* BiIO6Rb2 (Fm-3m), fixed K2BiIO6 cell: evGW0@r2SCAN calculated direct gap Eg,dir 3.754 eV
* In2N4ScY (Pm): LAK calculated direct gap Eg,dir 1.804 eV
* caesium sulfide (Fm-3m): revM11 calculated direct gap Eg,dir 6.733 eV
* Cu2GaInS4 (I-4), under uniaxial strain of -0.75% in the [110] direction: DD-RSH-CAM calculated direct gap Eg,dir 2.240 eV
* beta-Cu2HgI4 (I-42m): MS2 calculated direct gap Eg,dir 0.938 eV; vs experiment: Cu2HgI4 (I-42m): band gap 1.96 eV (film, optical measurement)
* InGa3AlAs2Sb3 (Cm), at 3 GPa: CAM-B3LYP calculated direct gap Eg,dir 3.767 eV
* α-B (R-3m): r²SCAN calculated direct gap Eg,dir 2.032 eV; vs experiment: B (amorphous): smallest direct gap 1.38 eV (film, from spectral dependence of imaginary permittivity, optical constants)
* germanium(IV) sulfide (P4_12_12): PBEsol0 calculated direct gap Eg,dir 4.054 eV
* magnesium orthotitanate (P-3m1), shear strain of +1.5% between the [1-100] and [0001] directions: RS-DDH calculated direct gap Eg,dir 7.248 eV
* thallium(I) hexafluorophosphate (R-3m): DD-r2SCANH calculated direct gap Eg,dir 9.818 eV
* RbAlPH (P63mc), +3% biaxial strain in the (0001) plane: B3LYP+SOC calculated direct gap Eg,dir 3.483 eV, energy relative to the unstrained structure 12.82 meV per atom, average of the two in-plane principal stresses (tension taken as positive) 2.907 GPa
* cotunnite (PbCl2) (Pnma), at 8 GPa: HSE06 calculated direct gap Eg,dir 4.878 eV; vs experiment: PbCl2 (orthorhombic, Pnma) at ambient pressure: band gap 4.86 eV (5 K, from n=1 and n=2 excitons, assumed hydrogenic, exciton series)
* RbN3 (R-3m): evGW0@r2SCAN calculated direct gap Eg,dir 7.416 eV
* magnesium metagermanate ilmenite, +3% biaxial strain parallel to (10-10), zero out-of-plane strain: HSE06 calculated direct gap Eg,dir 5.491 eV, energy relative to the unstrained structure 21.75 meV per atom, average of the two in-plane principal stresses (tension taken as positive) 11.16 GPa; vs experiment: unstrained MgGeO3 (Pbca): optical gap 5.68 eV (polycrystal, 295 K, diffuse reflectance)
* wurtzite Si0.5Ge0.5: M08-HX calculated direct gap Eg,dir 3.426 eV
* CuNbO3 (C2/m), +0.8% (001) biaxial strain: HSE06 calculated direct gap Eg,dir 2.209 eV; vs experiment: unstrained CuNbO3 (C2/m): smallest direct gap 2.09 eV (powder, diffuse reflectance)
* HfTa2WO10 (P4mm), +3.6% shear strain between [110] and [001]: DD-RSH-CAM calculated direct gap Eg,dir 4.542 eV
* zinc-blende cadmium selenide, under uniaxial strain of +1.5% in the [110] direction: PBE0 calculated direct gap Eg,dir 2.090 eV, energy relative to the unstrained structure 0.940 meV per atom, uniaxial stress (tension positive) 0.695 GPa; vs experiment: unstrained CdSe (zincblende, F-43m): band gap 1.7 eV (300 K)
* AuH2I4Rb (I222): r²SCAN calculated direct gap Eg,dir 2.737 eV
* AlP (P42/mnm), +3% uniaxial strain along [001]: evGW@r2SCAN calculated direct gap Eg,dir 2.389 eV; vs experiment: unstrained AlP (cubic, F-43m): smallest direct gap 3.6 eV (4.2 K, at Γ point)
* Ag2Cu2Se4Ti (I-42m), fixed Ag2Cu2TiS4 cell: HSE06 calculated direct gap Eg,dir 2.442 eV
* CaO2SSn (P4mm): HSE06 calculated direct gap Eg,dir 1.915 eV
* Ag3S2Se2V (Cmm2): LDA calculated direct gap Eg,dir 0.719 eV
* Br6CsGeSc (P312), at p = 1 GPa: TASK calculated direct gap Eg,dir 3.350 eV